DFT results

Formula	Symmetry	Case	lab value	Method	Result
Li3Pd4Te	#139	-	-	r²SCAN+rVV10	volume 14.4 Å³ per atom
GaGeO3	#162	temperature: 300	-	Boltzmann equation in the hybrid HSE06	direction-averaged lattice thermal conductivity κ_lat at 300 K from the HSE06 phonon BTE 37.45 W/m·K; lowest principal lattice thermal conductivity (LTC) at 300 K from an HSE06 phonon BTE calculation 23.72 W/m·K; ratio of largest to smallest principal lattice thermal conductivity at 300 K from the phonon Boltzmann equation at the HSE06 level 1.87; avg. phonon linewidth/frequency (300 K, BTE, HSE06) 0.96 %
ordered Hf0.5Zr0.5O2	#14	-	-	r2SCAN	net magnetic moment μ 0.00 μB per atom
Zr3InH2	#123	-	-	r2SCAN	mass density 7.01 g/cc; energy above the lowest-energy combination of other phases 95 meV/atom; E_coh per atom 4.43 eV atom⁻¹; N(E_F) 0.42 per eV per atom
SnV6O12	R-3	(10-11) surface	-	r2SCAN	surface energy γ 0.92 J/m²
NaTaO3	C2/m	-	-	r²SCAN+U	shear modulus of elasticity 31.9 GPa; E-modulus 85.4 GPa
Fe3Ge	Fm-3m	-	-	r²SCAN+DMFT at 600 K with a fixed double counting, paramagnetic, with an assumed rate for phonons	ρ(T = 600 K) calculated within DMFT 176 uOhm cm; thermopower at 600 K from DMFT -15.9 μV/K
In2Bi	#194	-	-	r²SCAN+rVV10	ΔE_f 0.02 eV atom⁻¹
BaCaMgP2	#36	-	-	r2SCAN	mass density 3.30 g/cc; energy above the lowest-energy combination of other phases -26 meV/atom; E_coh per atom 3.79 eV atom⁻¹
BaAl4O7	#15	temperature: 300	-	Boltzmann equation in r²SCAN	average κ_L (r2SCAN, 300 K) 6.97 W/m·K; average relative linewidth ⟨Γ/ω⟩ at 300 K from the r2SCAN phonon Boltzmann equation 1.24 %; fractional contribution of intermode tunnelling to κ_ph at T = 300 K from the phonon Boltzmann equation in r2SCAN 7.98 %
Mg3V2O8	Cmce	-	optical gap 3.85 eV (fundamental absorption boundary, optical absorption)	r²SCAN0	theoretical bandgap energy 6.23 eV
KLiS	P63/mmc	(10-11) surface	-	r2SCAN	E_vac − E_VBM 3.39 eV
TaMo	#65	-	-	the Boltzmann equation for a metal (on r²SCAN's electron-phonon coupling, with PBEsol's spin-orbit correction)	conduction-electron mean free path at 300 K calculated with r2SCAN plus any correction for spin-orbit interaction 10.3 nm; r2SCAN electron-phonon resistivity at 300 K, SOC-corrected where applicable 7.29 uOhm cm; r2SCAN square-wire resistivity ρ (w = 8 nm, T = 300 K, any SOC correction included) 13.1 uOhm cm; τ_Drude (300 K, r2SCAN, SOC-corrected where applicable) 11.2 fs; resistivity anisotropy ρ_max/ρ_min 1.14; phonon-limited resistivity along the most conductive direction at 300 K 6.78 uOhm cm
MnReF6	#148	-	-	r²SCAN+U	shear modulus of elasticity 18 GPa; E-modulus 41 GPa
Ag2CdGeTe2Se2	#5	temperature: 300	-	HSE06	maximum directional lattice thermal conductivity κ_lat at T = 300 K (BTE with HSE06 force constants) 1.04 W/m·K; mean phonon thermal conductivity κ_ph at 300 K for isotopically pure material (Boltzmann transport, HSE06) 0.96 W/m·K; relative contribution of four-phonon processes to the scattering of heat-carrying modes at 300 K, from the Boltzmann transport equation with HSE06 24.6 %; cutoff MFP giving half of the total lattice thermal conductivity at 300 K by the BTE with the HSE06 hybrid functional 50.8 nm; BTE-calculated a-axis lattice thermal conductivity κ_L at T = 300 K at the HSE06 level 0.89 W/m·K; b-axis lattice thermal conductivity at 300 K (HSE06, phonon BTE) 0.98 W/m·K
Y4NiAu3	#25	-	-	Ziman's formula (on r²SCAN's electron-phonon coupling, with PBEsol's spin-orbit correction)	temperature coefficient of the phonon-limited resistivity at 300 K (r2SCAN, with any spin-orbit correction) 0.348 % per K
SrZn2O3	#71	-	-	HSE06 with spin-orbit coupling where it matters, at 300 K	hole density-of-states effective mass (HSE06) 3.27 m_e
Ge2TeS2	Cc	-	-	r²SCAN+rVV10	net magnetic moment μ 0.00 μB per atom
Zr4AsTe5	C2/m	-	-	r2SCAN	volume 28.6 Å³ per atom
Li11ZrSb5	Cm	-	-	HSE06	theoretical band gap with SOC 0.74 eV
Ba3Sc2O6	#139	-	-	HSE06	theoretical bandgap energy 3.42 eV
Sc2GeSe	#166	-	-	r2SCAN	bulk modulus K 80 GPa
HfTi2Sn	Cmcm	-	-	r²SCAN, from the Fermi surface	average unscreened plasma frequency 1.55 eV
InGa3N4	P-43m	-	InGa3N4 (alloy, P63mc): band gap 2.55 eV (film, 105 nm, 295 K, optical transmission)	HSE06	theoretical bandgap energy 2.16 eV
Sr3Nb4O12	#229	-	-	r2SCAN	ΔE_f -3.12 eV atom⁻¹
rutile SnO2	-	-	bulk modulus 218 GPa (cassiterite, isothermal)	r2SCAN	bulk modulus K 208 GPa
Zr3In2N	#213	-	-	r2SCAN	bulk modulus K 137 GPa
Ca3Ga2Ge3O12	Ia-3d	-	refractive index 1.846 (at 589 nm)	an independent-particle absorption spectrum (r²SCAN, shifted to HSE06's gap)	birefringence at 589 nm (if below the direct band gap) 0.000; refractive index at 589 nm (for photon energies below the direct gap) 1.84; theoretical energy of the absorption threshold above the fundamental gap 0.14 eV; birefringence at 589 nm 0.000; 589 nm refractive index 1.84
hexagonal FeInO3	P63/mmc	start: r²SCAN	-	spin-polarised G₀W₀@r²SCAN	r²SCAN-based G₀W₀ offset of the lowest unoccupied d level above the conduction band edge 0.00 eV
La3Ir2Zn3	#63	-	-	r²SCAN+rVV10	mass density 9.27 g/cc; energy above the lowest-energy combination of other phases 31 meV/atom; E_coh per atom 4.68 eV atom⁻¹; N(E_F) 0.69 per eV per atom
BaPd8As4	#87	-	-	r2SCAN	volume 18.7 Å³ per atom
CaZnTeS	#160	-	-	r²SCAN+rVV10	ΔE_f -1.30 eV atom⁻¹